Calculated properties

GGA-PBE gives B2 CoGa ((110) plane strained biaxially by +2%) (remark: without LO-TO splitting) a highest optical phonon frequency at Γ of 236 cm-1. GGA-PBE predicts that GaAlN2 (P3m1) ((0001) plane strained biaxially by -2.4%) has an electron effective mass of 0.25 m₀. GGA-PBE gives LaAuAl3 (I4mm) an enthalpy of formation of -0.7 eV per atom. GGA-PBEsol gives 4H-Si (P6_3/mmc) ((11-20) plane strained biaxially by +1%) an electron effective mass of 0.31 m₀. Experiment gives unstrained Si (phase not stated) an electron mass of 0.19 m_e (light electrons (smaller of two masses)). vdW-DF-C09 predicts that InBSbAs (R3m) has a density of states at the Fermi energy of 0.348 states/eV per atom. GGA-PBEsol predicts that Hf3TiO8 (P-43m) (remark: without LO-TO splitting) has a highest optical phonon frequency at Γ of 730 cm-1. GGA-PBE gives Sc2YAlN4 (Cm) a crystal density of 4.626 g/cm³, an average nearest-neighbour interatomic distance of 2.150 angstrom, a unit-cell edge length a of 10.55 angstrom, a b-axis length of 3.175 angstrom, a cell parameter along the c axis of 5.672 angstrom and a β angle of the conventional unit cell of 98.30 deg. MACE-MPA-0 (machine-learned potential) gives HgMnS2 (Cm) (-2.4% biaxial strain in the (001) plane) a strain energy per atom of 6.421 meV/atom and an avg. in-plane stress (+ = tension) of -1.725 GPa. r²SCAN predicts that zinc blende CdS (F-43m) has a unit-cell edge length a of 5.872 angstrom, a crystal density of 4.740 g/cm³ and an average nearest-neighbour interatomic distance of 2.542 angstrom. Measurements on CdS (F-43m) find a = 5.83 Å (cF8) and a density of 4.82 g/cm³ (cubic). non-SCC DFTB (tight binding) predicts that SiO2 (I41/amd) (-2.4% uniaxial strain along [100], other dimensions held) (remark: without LO-TO splitting) has a highest optical phonon frequency at Γ of 1241 cm-1. As measured, unstrained SiO2 (rutile (stishovite), P42/mnm) has a highest zone-centre phonon of 967 cm⁻¹ (Raman scattering). GGA-PBEsol predicts that Mn2PtCdSb2 (Pm) has an enthalpy of formation of 0.1 eV per atom. LDA predicts that Ca2TiNbO6 (P4/mmm) (remark: doubtful: it includes the strain energy of another functional's geometry) has an enthalpy of formation of -3.4 eV per atom. LDA predicts that HfSiC2 (P6_3mc) has a mean atomic volume of 13 A^3/atom. MACE-MPA-0 (machine-learned potential) gives GaAlNP (Cm) ((001) plane strained biaxially by +1.6%) a mean atomic volume of 16 A^3/atom. rev-vdW-DF2 predicts that PbTiO2S (P4/mmm) has a mean atomic volume of 15 A^3/atom. PET-OMat-S (machine-learned potential) gives ZrTaSi2 (P2_1/m) a shear modulus (VRH average) of 99.09 GPa and a modulus of elasticity (Hill average) of 248.3 GPa. GGA-PBE gives CaMg7Si4 (P-43m) a unit-cell edge length a of 6.467 angstrom, a crystal density of 1.980 g/cm³ and an average nearest-neighbour interatomic distance of 2.779 angstrom. TPSS predicts that BaSrZr2O6 (Fm-3m) (remark: doubtful) has a directional harmonic mean hole mass ⟨1/mh*⟩⁻¹ of 1.181 m₀. SevenNet-0 (machine-learned potential) predicts that La2Ni2GaAs (Imm2) (+0.5% biaxial strain in the (001) plane) has a mean atomic volume of 21 A^3/atom. WC gives cubic ReO3 ((110) plane strained biaxially by +0.5%) a mean atomic volume of 13 A^3/atom. As measured, unstrained ReO3 (Pm-3m) has a volume of 13.02 Å³/atom (diffraction). revPBE gives In2AlP2Sb (Imm2) (remark: without LO-TO splitting) a highest optical phonon frequency at Γ of 358 cm-1. GGA-PBEsol predicts that NiPt3Al6 (P3m1) has an enthalpy of formation of -0.9 eV per atom. LDA predicts that moissanite-6H (SiC) (input structure: variant 2 in space group P63mc) (remark: doubtful: it includes the strain energy of another functional's geometry) has an enthalpy of formation of -0.3 eV per atom. As measured, it has a formation enthalpy of -65.2 kJ/mol (6H, 298 K). LDA gives TiTaRe2 (Pmmm) an enthalpy of formation of -0.3 eV per atom.